tetragonal AgZn in P4/mmm was studied in LDA, where its unit cell dimension a equals 3.118 Å, its unit-cell edge length c equals 3.010 Å, its crystal density equals 9.834 g/cm3 and its average nearest-neighbor distance equals 2.669 Å. orthorhombic BaSrHfPbO6 in Pmmm (lattice fixed to that of BaSrHfTiO6) was studied in PBE, where its average nearest-neighbor distance equals 2.190 Å and its mean bond length between the Pb site and its 5 nearest neighbours equals 2.070 Å. tetragonal Ba2ZrSnO6 in P4/mmm (3 GPa) was studied in PBE, where its static εr equals 27.6. hexagonal NbMoSe4 in P-6m2 was studied in PBE+D3(BJ), where its average DOS within approximately ±0.2 eV of the Fermi level equals 0.466 states/eV per atom. rhombohedral Ni4GeSi3 in R3 was studied in revPBE, where its average DOS within approximately ±0.2 eV of the Fermi level equals 0.384 states/eV per atom. orthorhombic KAlSTe in Pmm2 was studied in PET-OMAD-S (machine-learned potential), where its lowest zone-center optical phonon frequency (negative if imaginary) equals 61.60 cm^-1. ReAg in Cmmm was studied in r2SCAN, where its formation energy equals 0.71 eV atom⁻¹. Within PBE, WAu in Pm-3m is found to have an average DOS within approximately ±0.2 eV of the Fermi level of 1.264 states/eV per atom and a mean Fermi velocity ⟨vF⟩ of 3.680 10⁵ m/s. Within PBEsol+D3, Cd5S2Se2Te in I-4m2 is found to have a lowest zone-center optical phonon frequency (negative if imaginary) of 20.21 cm^-1. Experiment gives unstrained GeO2 (rutile, P42/mnm) a highest zone-centre phonon of 870 cm⁻¹ (single crystal, nonpolarized backscattering Raman). Within rigid-ion Morse (force field), rutile germanium dioxide (uniaxially strained by +1.5% along [110]) (remark: without LO-TO splitting) is found to have a highest Γ-point phonon frequency of 963 cm^-1. As measured, MnZn3 (α) has an ordered moment of 2.5 μB (for Mn, neutron diffraction). Cu3Au-type MnZn3 was studied in rSCAN (remark: not the ground state), where its average DOS within approximately ±0.2 eV of the Fermi level equals 0.478 states/eV per atom, its mean Fermi velocity ⟨vF⟩ equals 6.678 10⁵ m/s, its spin polarisation of the electronic states near the Fermi level equals -42.64 % and its largest atomic spin magnetic moment equals 3.454 μB. InGaAl2O6 in Cm was studied in PBE, where its cell volume per atom equals 11.2 A^3/atom. O3-sodium cobalt oxide (uniaxially strained by -3% along [0001]) was studied in PBEsol (remark: doubtful), where its mean electronic dielectric constant ε∞ equals 8.332 and its zero-frequency electronic refractive index (directional average) equals 2.887. In experiments on unstrained WMoS4 (alloy, P63/mmc), the smallest direct gap is 1.92 eV (80 K, reflectance). hexagonal WMoS4 in P-6m2 (+2.25% (0001) biaxial strain) was studied in LDA, where its computed smallest direct gap equals 1.319 eV. Within PBE, tetragonal Zn2TeSe in P-4m2 (-0.5% (100) biaxial strain) is found to have a cell volume per atom of 26.3 A^3/atom. tetragonal AgGaSn in I4mm was studied in PBEsol, where its cell volume per atom equals 20.0 A^3/atom. Within r2SCAN+rVV10, trigonal TiSiC2 in P3m1 (-0.75% (0001) biaxial strain) is found to have a computed smallest direct gap of 1.208 eV. Within PBE, Mg2CdZnTe4 in P1 is found to have a formation energy of -0.66 eV atom⁻¹. α-cristobalite-like carbon dioxide (-1.2% (001) biaxial strain) was studied in LDA, where its computed energy band gap equals 6.49 eV. Within PBEsol, tetragonal Ni2Zn2PAs in P4mm is found to have a lowest zone-center optical phonon frequency (negative if imaginary) of 93.71 cm^-1. Within PBE, tetragonal VSi5C6 in P-4m2 (5 GPa) is found to have an average DOS within approximately ±0.4 eV of the Fermi level of 0.208 states/eV per atom. rhombohedral La3Co2 in R-3 was studied in BLYP, where its cell volume per atom equals 26.5 A^3/atom. Within MACE-MPA-0 (machine-learned potential), rhombohedral Sn2ZrTiO6 in R3m is found to have a formation energy of -2.49 eV atom⁻¹. Within PBEsol, Si5Ge3Sn2 in R3m (at 2 GPa) is found to have a relative volume change of -2.870 %. Cd5S3Se2 in R3m (-0.5% biaxial strain in the (11-20) plane) was studied in PBEsol, where its cell volume per atom equals 25.9 A^3/atom. monoclinic Nb4CN3 in Cm was studied in MACE-MPA-0 (machine-learned potential), where its cell volume per atom equals 11.1 A^3/atom. In the lab, unstrained CdF2 (Fm-3m) shows a smallest direct gap of 8.4 eV. fluorite CdF2 in Fm-3m (+0.8% biaxial strain in the (111) plane) was studied in GW (G₀W₀@LDA), where its computed smallest direct gap equals 6.308 eV. Within PBE, orthorhombic AgInSeS in I212121 (+2% (010) biaxial strain) is found to have a cell volume per atom of 27.3 A^3/atom. trigonal InGaAlP3 in P3m1 (+1% (0001) biaxial strain) was studied in AM05, where its cell volume per atom equals 22.3 A^3/atom. orthorhombic CaMgV2O6 in Cmcm was studied in PBE+U, where its largest atomic spin magnetic moment equals 0.990 μB. InVC2 in R3m (+1.5% biaxial strain in the (11-20) plane) was studied in PBEsol, where its E(ε) − E(0) equals 4.111 meV per atom and its average in-plane stress (tensile positive) equals 3.450 GPa. Within PBEsol, hexagonal TaPbSe2 in P-6m2 (3 GPa) is found to have an average DOS within approximately ±0.2 eV of the Fermi level of 0.402 states/eV per atom, a mean Fermi velocity ⟨vF⟩ of 4.977 10⁵ m/s, an isotropically averaged Drude plasma energy of 4.323 eV, a Drude ħω_p (ab-plane component) of 5.036 eV, a Drude plasma frequency for light polarized along c of 2.311 eV and a direction-averaged resistivity scaling figure of merit (ρ0λ) of 17.92 10⁻¹⁶ Ω m².